DFT results

## EuCdZnP2 (P3m1), +3% biaxial strain in the (11-20) plane
DFT (PBEsol) results
net spin moment: 1.4 μ_B/atom

## Y2Sc3AlN6 (yttrium scandium aluminum nitride) (C2/m), external pressure of 10 GPa
DFT (r2SCAN) results
atomic volume: 11 A^3/atom

## FePO4 (Cmcm), spins alternating (001) planes
DFT (r2SCAN) results
net spin moment: 0.0 μ_B/atom

## Zr2V3C2N3 (I4mm)
MACE-MPA-0 (machine-learned potential) results
atomic volume: 11 A^3/atom

## Ga3Al5As8 (gallium aluminum arsenide) (P3m1), under biaxial strain of -2.4% in the (11-20) plane
PET-MAD-S 1.6 (machine-learned potential) results
atomic volume: 22 A^3/atom

## Li3SbTe3S (R3m)
DFT (PBE) results
lowest q = 0 optical phonon frequency ν_opt (minus sign if imaginary): 35.91 cm-1

## TaTiN2 (tantalum titanium nitride) (Cm)
DFT (PBEsol) results
atomic volume: 12 A^3/atom

## WMoS3Se (R3m), under biaxial strain of -1.5% in the (0001) plane
rev-vdW-DF2 results
atomic volume: 18 A^3/atom

## In3Ga2AlAs6 (indium gallium aluminum arsenide) (P-4m2), +3.6% strain applied along the [100] axis
DFT (PBEsol) results
unit cell dimension c: 17.34 Å
theoretical density: 5.151 g cm⁻³
average nearest-neighbor distance: 2.523 Å
minimum distance from As to its nearest neighbors: 2.477 Å
distance from As to its farthest first-shell neighbor: 2.639 Å
average Poisson strain: -0.927 %

## HfZrCN (R3m)
PET-OMat-S (machine-learned potential) results
atomic volume: 12 A^3/atom

## CuInW2O8 (C2/c), +0.5% biaxial strain in the (001) plane
DFT (PBEsol) results
cell parameter a: 9.592 Å
cell parameter along the b axis: 11.69 Å
unit cell dimension c: 4.959 Å
theoretical density: 8.051 g cm⁻³
average nearest-neighbor distance: 1.899 Å
minimum distance from Cu to its nearest neighbors: 2.034 Å
measured: CuInW2O8 (C2/c): a = 9.658, b = 11.65, c = 4.986 Å (X-ray diffraction, on the paper's own axes)

## WMoS2Se2 (P-6m2), under biaxial strain of +1.5% in the (0001) plane
PBE+D3(BJ) results
(0001) out-of-plane strain: -0.517 %

## TlPbI3 (Pm-3m)
revPBE results
conduction-band effective mass: 0.19 m_0

## Y3Ni6Ga2 intermetallic (Im-3m)
DFT (PBE) results
E_form: -0.5 eV per atom

## Ga2AlP3 (gallium aluminum phosphide) (I-4m2), +0.5% strain applied along the [100] axis
HSE06@PBE results
calculated direct band gap: 2.464 eV

## Ca2HfRuO6 (calcium hafnium ruthenium oxide) (C2/m)
SevenNet-l3i5 (machine-learned potential) results
E_form: -2.6 eV per atom

## MgGe3O4 (P4mm)
revTPSS results
conduction-band effective mass: 0.44 m_0

## Hf3GeO8 (Pmmm)
DFT (PBEsol) results
conduction-band effective mass: 0.35 m_0

## magnesium orthosilicate (Mg2SiO4) (P-3m1), external pressure of 7.5 GPa
MACE-MPA-0 (machine-learned potential) results
atomic volume: 10 A^3/atom
measured: Mg2SiO4 (Pnma) at ambient pressure: volume = 10.34 Å³/atom (diffraction)

## TiMoSe4 (titanium molybdenum selenide) (P2/m)
rVV10 results
theoretical density: 5.865 g cm⁻³
average nearest-neighbor distance: 2.578 Å
cell parameter a: 5.999 Å
cell parameter along the b axis: 3.472 Å
unit cell dimension c: 6.250 Å
β (conventional cell): 90.15 deg

## MnFePtCo intermetallic (P4mm), -4.5% strain applied along the [001] axis
DFT (PBEsol) results
net spin moment: 2.2 μ_B/atom

## PbZrO2Se (P4mm)
GLLB-SC results
remark: doubtful
conduction-band effective mass: 0.65 m_0

## Cd2TiGeO6 (R3), -1% biaxial strain in the (0001) plane
SevenNet-0 (machine-learned potential) results
atomic volume: 12 A^3/atom

## HfTaSe4, sheet, -3% biaxial strain in its plane
PBEsol+SOC results
density of states within about 0.2 eV of the Fermi energy: 0.384 states/eV per atom